We ran DFT-r2SCAN on LiAlSiO4 [I-4, No. 82] and found that its electron effective mass is 0.50 m_e.
We ran SevenNet-l3i5 (machine-learned potential) on MnTe [P63/mmc, No. 194] (remark: not the ground state) and found that its volume is 23 Å³/atom. In experiments on MnTe (Fm-3m), the volume is 26.73 Å³/atom (diffraction).
We ran DFT-HSE06 on Cs2AuI [R-3m, No. 166] and found that its volume is 56 Å³/atom.
When Cd3Mg2SSe4 [R3m, No. 160] is calculated with SevenNet-l3i5 (machine-learned potential), the bulk modulus is 46 GPa.
When Ag2AcScSe4 [P2/m, No. 10] is calculated with DFT-HSE06, the volume is 25 Å³/atom.
When CuAu3Sb8 [C2/m, No. 12] is calculated with r2SCAN+SOC, the density of states within about 0.4 eV of the Fermi level is 0.402 states/eV per atom and the energy of mixing from CuSb2 and AuSb2 in the Pnnm structure is -4.721 meV/atom.
We ran DFT-r2SCAN on Ga2AlPSb2 [Imm2, No. 44] (remark: without LO-TO splitting) and found that its highest zone-center phonon is 376 cm-1.
We ran MS0 on Pd2Ge [P4/nmm, No. 129] and found that its volume is 15 Å³/atom.
When CoC2N2S2 [C2/m, No. 12] (at 2 gigapascals) is calculated with DFT-HSE06, the magnetic moment is 0.4 μB/atom.
When PbOsF6 [R-3, No. 148] is calculated with DFT-r2SCAN (remark: doubtful: the run may have ended in a false, metastable or unconverged electronic or spin state), the lowest optical phonon at the zone centre (negative if imaginary) is -1044 cm⁻¹.
We ran DFT-r2SCAN on full-Heusler VRu2Si (remark: not the ground state) and found that its density of states within about 0.2 eV of the Fermi level is 0.549 states/eV per atom, its mean Fermi velocity is 2.125 10⁵ m/s, its spin polarisation near the Fermi level is 99.59 % and its largest spin moment on one atom is 1.045 μB.
We ran PET-MAD-S 1.6 (machine-learned potential) on Cs2MgCdAsP [I212121, No. 24] and found that its shear modulus (Hill average) is 16.75 GPa, its Young's modulus (Hill average) is 39.94 GPa, its highest zone-centre vibration of the computed cell is 275.3 cm⁻¹, its energy of mixing from Cs2MgCdP2 and Cs2MgCdAs2 in the P-4m2 structure is 1.168 meV/atom, its Poisson's ratio (Hill average) is 0.192 and its longitudinal speed of sound in a polycrystal is 3.074 km/s.
When LiSrCuF6 [P312] (+1.5% uniaxial strain along [1-100]) is calculated with DFT-HSE06 (remark: without LO-TO splitting), the highest zone-center phonon is 524 cm-1.
When Sn3ZnO4 [Amm2, No. 38] (ε_biax = -1% in the (001) plane) is calculated with rVV10 (remark: without LO-TO splitting), the highest zone-center phonon is 496 cm-1.
When SnSi4 [Imma, No. 74] is calculated with SCAN, the calculated band gap is 0.0 eV.
We ran PET-OMat-S (machine-learned potential) on TaTiGeSi3 [C2, No. 5] and found that its lowest optical phonon at the zone centre (negative if imaginary) is 135.2 cm⁻¹.